Calculated properties

Task: estimate the r²SCAN+rVV10 result for Nb2Tl5S4Br9(101) (space group #71).
Answer: specific surface energy 0.2 J m⁻²

Task: estimate the r²SCAN+rVV10 result for the (105) surface of Ta3Cu2 (space group I4/mmm).
Answer: work function Φ 4.6 eV

Q: What does r²SCAN give for TbAl3(BO3)4 (space group R32)?
A: The compression modulus is 206 GPa.

Q: What does HSE give for Ca3Al2O6 (space group R-3)?
A: The computed direct band gap is 4.99 eV.

Q: What does r²SCAN+rVV10 give for SnPd5Y (space group #62)?
A: The volume per atom is 18 Å^3/atom.

Task: estimate the GGA-PBEsol result for K2Ni12As7 (space group P-6).
Answer: volume per atom 14 Å^3/atom
Measurements on K2Ni12As7 (P-6) find a volume of 13.72 Å³/atom (diffraction).

Q: What does HSE give for Ba3ZnO4 (space group Pnma)?
A: The computed band gap is 4.4 eV.

Task: estimate the r²SCAN result for Al3Pd (space group #11).
Answer: compression modulus 113 GPa

Task: estimate the r²SCAN result for FeLaNaH6 (space group #216).
Answer: formation enthalpy -0.5 eV/atom

Q: What does r²SCAN give for Sn2SrO3(011) (space group #62)?
A: The specific surface energy is 0.4 J m⁻².

Q: What does r²SCAN give for Co3Fe2Mn (space group #123)?
A: The net magnetization is 2.3 Bohr magnetons per atom.

Q: What does r²SCAN+rVV10 give for PrIr2Zn4 (space group P42/mnm)?
A: The crystal elongation from the Wulff construction is 1.08, the equilibrium crystal shape (ECS) flatness is 1, the area fraction of the dominant facet family in the Wulff shape is 45 %, the surface energy weighted by Wulff facet area fractions is 1.54 J m⁻², the 5 nm particle formation energy is -0.217 eV/atom and the sphericity of the Wulff shape is 0.96.

Q: What does HSE give for ordered AlTe0.5S2.5 (space group #1)?
A: The computed band gap is 2.6 eV.

Q: What does r²SCAN give for Ta12Gd3SbO36(110) (space group #8)?
A: The specific surface energy is 1.1 J m⁻².

Q: What does r²SCAN give for SnZrF6 (space group #13)?
A: The compression modulus is 39 GPa.

Q: What does r²SCAN give for a (100)-oriented surface of ringwoodite (magnesium orthosilicate)?
A: The specific surface energy is 1.6 J m⁻².